Calculated properties

## BaCaTa<sub>2</sub>O<sub>6</sub> (P4/mmm, No. 123)
optB86b-vdW results
remark: doubtful: it includes the strain energy of another functional's geometry
enthalpy of formation: -3.09 eV atom⁻¹

## Hf<sub>4</sub>ZrMn<sub>5</sub> (P4/mmm, No. 123), FM spin arrangement
r²SCAN results
remark: doubtful: it includes the strain energy of another functional's geometry
enthalpy of formation: 0.06 eV atom⁻¹

## Sc6Ru3Pd2 (Immm)
r²SCAN+SOC results
enthalpy of formation: -0.68 eV atom⁻¹

## CuZn<sub>7</sub> (R-3m, No. 166)
SevenNet-0 (machine-learned potential) results
enthalpy of formation: -0.03 eV atom⁻¹

## GaAl3P3Bi (R3m)
r²SCAN results
enthalpy of formation: -0.42 eV atom⁻¹

## MgTiCl<sub>6</sub> (R-3, No. 148)
LDA results
remark: doubtful: it includes the strain energy of another functional's geometry
enthalpy of formation: -1.84 eV atom⁻¹

## SnGeSc4Se8 (R3m)
PBEsol results
enthalpy of formation: -1.21 eV atom⁻¹

## AgAlSTe (C2, No. 5), ordered C2 structure
LDA results
remark: doubtful: it includes the strain energy of another functional's geometry
enthalpy of formation: -0.50 eV atom⁻¹

## W3ZrS8 (P-6m2)
rev-vdW-DF2 results
enthalpy of formation: -1.04 eV atom⁻¹

## LaMnO<sub>3</sub> (C2/m, No. 12)
r²SCAN results
remark: not the ground state
enthalpy of formation: -2.98 eV atom⁻¹
measured: LaMnO3 (Pnma): formation enthalpy = -1425 kJ/mol (298.15 K, experimental standard enthalpy)

## Pb<sub>4</sub>Sn<sub>4</sub>Se<sub>2</sub>Te<sub>3</sub>S<sub>3</sub> (Pm, No. 6)
vdW-DF3-opt1 results
remark: doubtful: it includes the strain energy of another functional's geometry
enthalpy of formation: -0.44 eV atom⁻¹

## PtMoO4 (P2/c)
PBEsol results
enthalpy of formation: -1.31 eV atom⁻¹

## RbCsO<sub>6</sub> (Cmmm, No. 65)
MACE-MPA-0 (machine-learned potential) results
remark: doubtful: it relaxed to a cell whose proportions differ from the given one's by over 8%
enthalpy of formation: -0.87 eV atom⁻¹

## CaYAu2Ga4 (Amm2)
PBEsol results
enthalpy of formation: -0.68 eV atom⁻¹

## CaLa2O4 (Fd-3m)
SCAN results
enthalpy of formation: -3.50 eV atom⁻¹

## Ga<sub>7</sub>NP<sub>6</sub> (R3m, No. 160)
vdW-DF2 results
remark: doubtful: it includes the strain energy of another functional's geometry
enthalpy of formation: -0.27 eV atom⁻¹